First-principles data

At the r2SCAN level, IrGe (Pnma, no. 62) shows an enthalpy of formation of -0.34 eV/atom. In experiments on IrGe (Pnma), the formation enthalpy is -66.21 kJ/mol (direct synthesis calorimetry).
According to r2SCAN, Sc5ZnGa (R3m, no. 160) has an average volume per atom of 20.9 Å³/atom.